| compound | space group | case | functional | remark | result | measured |
|---|---|---|---|---|---|---|
| In₅N₃As₂ | R3m, no. 160 | - | PBEsol | - | density of states within about 0.2 eV of the Fermi energy 0.162 states/eV per atom | - |
| CdLi₄N₂ | C2/m, no. 12 | +2.4% biaxial strain in the (0001) plane, other dimensions held | PBEsol | - | onset of the high-absorption region (α ≥ 10/μm) 1.977 eV; power reflection coefficient at 589 nm 32.37 %; real part of the complex refractive index at 589 nm 3.486; real part of the complex refractive index at 193 nm 1.451; optical constant k at λ = 193 nm 1.238 | - |
| calcite-type AlBO3 | R-3c | - | r2SCAN | - | calculated lowest direct band-gap energy E_dir 6.960 eV | - |
| Ag₂MgTeSe₄ | Imma, no. 74 | +0.5% biaxial strain in the (010) plane | r2SCAN | - | unit cell dimension a 7.959 Å; b-axis length 7.982 Å; unit-cell parameter c 11.33 Å; mass density 6.309 g/cc; mean nearest-neighbour (NN) spacing 2.786 Å; minimum first-shell distance around Se 2.754 Å | - |
| zirconium nitride iodide | - | nanosheet | PBEsol+SOC | - | IP 5.51 eV | - |
| tantalum digermanide | Pnma, no. 62 | on the lattice of MoGe2 | optB88-vdW | - | density of states within about 0.4 eV of the Fermi energy 0.468 states/eV per atom | - |
| barium vanadium trisulfide | Pm3̄m, no. 221 | at 6 GPa | mBEEF | doubtful | average volume per atom 20.3 Å³/atom | BaVS3 (P63/mmc) at ambient pressure: volume = 22.06 Å³/atom (diffraction) |
| AlPd₆Hf | Cmmm, no. 65 | P4/mmm order | HSE06 | - | density of states within about 0.4 eV of the Fermi energy 0.245 states/eV per atom | - |
| TiWSi₂C₄ | P3m1, no. 156 | P3m1 order with 10% unlike pairs | HSE06 | doubtful: it includes the strain energy of another functional's geometry | energy per atom referenced to the P3m1-ordered phase with 20% unlike pairs 12.47 meV atom⁻¹ | - |
| Ni₇PtCuFe₃ | Pmmm, no. 47 | - | SevenNet-0 (machine-learned potential) | - | lowest zone-center optical phonon frequency (negative if imaginary) 64.28 cm^-1 | - |
| VMg₂O₃ | Immm, no. 71 | +1% uniaxial strain along [010] | PBEsol+DMFT | - | largest lasting magnetic moment of any d shell in the paramagnetic regime 2.908 μ_B; largest instantaneous d-shell moment m_inst 2.983 μ_B | - |
| Au₂Hf | I4/mmm, no. 139 | - | SevenNet-l3i5 (machine-learned potential) | without LO-TO splitting | highest phonon wavenumber at q = 0 (without LO–TO splitting) 133 cm^-1 | - |
| Ti₃Y₅N₈ | R3̄m, no. 166 | -0.8% uniaxial strain along [1-100] | HISS | - | density of states within about 0.4 eV of the Fermi energy 0.211 states/eV per atom; elastic strain energy 0.949 meV atom⁻¹; uniaxial stress (tension positive) -3.087 GPa | - |
| TaGaPb₄O₈ | Cmmm, no. 65 | - | MS0 | - | calculated energy band gap 1.95 eV | - |
| CrZnRbF₆ | P312, no. 149 | - | HSE06 | - | calculated energy band gap 5.46 eV | - |
| L10 CoPt | P4/mmm | - | PBEsol | - | magnetic moment 1.09 Bohr magnetons per atom | net moment = 1.2 μB/atom |